Simulation summary

[rev-vdW-DF2] titanite-type CaSi2O5: bulk elastic modulus = 168 GPa; vs observed: bulk modulus = 178.2 GPa (titanite A2/a, isothermal, A2/a phase stable above about 0.2 GPa, K' fixed at 4, high-pressure X-ray diffraction)
[revPBE+D3] W5B21 (space group P63/m): bulk elastic modulus = 299 GPa
[PET-OMat, Reuss's bound at 300 K, on a structure that the potential relaxed and DFT didn't] chalcopyrite-type ZnGeP2: bulk elastic modulus = 72 GPa; vs observed: bulk modulus = 79 GPa (energy-dispersive x-ray diffraction in a diamond anvil cell)
[r2SCAN+D3] rutile ZnF2 (space group P42/mnm): bulk elastic modulus = 119 GPa; vs observed: bulk modulus = 110.54 GPa (rutile, 298 K, adiabatic, Hill average of single-crystal constants, ultrasonic pulse)
[RPBE] nantokite (CuCl): bulk elastic modulus = 38 GPa; vs observed: bulk modulus = 38.1 GPa (powder, high-pressure neutron diffraction)
[PBEsol, Reuss's bound at 300 K, on the crystal relaxed again in that] skutterudite CeFe4P12: bulk elastic modulus = 172 GPa; vs observed: bulk modulus = 162 GPa (filled skutterudite, high-pressure X-ray diffraction)
[SCAN, Reuss's bound, as under hydrostatic pressure] trippkeite (CuAs2O4): bulk elastic modulus = 34 GPa
[revPBE] beta-Ga2O3 (space group C2/m): bulk elastic modulus = 148 GPa; vs observed: bulk modulus = 202 GPa (β)